DFT results

## RuCo2Al3 (space group P4/mmm)
MS-PBEl results
enthalpy of formation: -0.67 eV/atom

## α-germanium nitride, under biaxial strain of +2.4% in the (11-20) plane
PBEsol results
minimum optical phonon frequency ω_min at the Γ point (imaginary modes negative): 114.5 cm^-1
one-third of the trace of the high-frequency dielectric tensor: 5.375
isotropically averaged refractive index n(λ → ∞): 2.318
lab value: unstrained Ge3N4 (Fd-3m): refractive index 2.4 (Brillouin scattering combined with laser ultrasonics)

## HfAuGa (space group P-6m2)
PBEsol results
remark: doubtful: the cell's symmetry or starting geometry may have kept it from a lower structure
enthalpy of formation: -0.57 eV/atom

## BaCd3Sn2O8 (space group Pm)
HSE06 results
remark: doubtful: it includes the strain energy of another functional's geometry
mixing enthalpy with respect to Pbam Ba2SnO4 and Pbam Cd2SnO4: 29.01 meV atom⁻¹

## MgCdSeS (space group Cc)
TASK results
average electron effective mass: 0.28 m₀

## RbK2H2F (space group I4/mmm), -0.75% biaxial strain in the (001) plane
LDA results
average volume per atom: 19.7 Å³/atom

## Ca4CdCuO6 (space group C2/m)
v2-sregTM results
remark: doubtful
directionally averaged hole effective mass (harmonic mean): 1.744 m₀

## cobalt sulfarsenide (space group Pmn2_1)
HSE06 results
calculated VBM–CBM gap: 0.80 eV
lab value: CoAsS (cobaltite, Pca21): band gap 0.6 eV (298 K)

## Hf2NbC2N (space group I4mm)
PBEsol results
minimum optical phonon frequency ω_min at the Γ point (imaginary modes negative): 134.3 cm^-1
basal-plane ρ_e-ph at 300 K: 18.24 uOhm cm
e-ph resistivity at 300 K (I ∥ c): 32.27 uOhm cm
electron-phonon interaction constant lambda: 0.590
electron mean free path at 300 K: 5.374 nm

## Ca2HfZrP4 (space group P2/m)
HSE06 results
average volume per atom: 21.0 Å³/atom

## SrSnF6 (space group P312)
HLE17 results
average electron effective mass: 1.09 m₀

## TaNbPt2S6Se2 (space group Cm)
rVV10 results
average volume per atom: 20.4 Å³/atom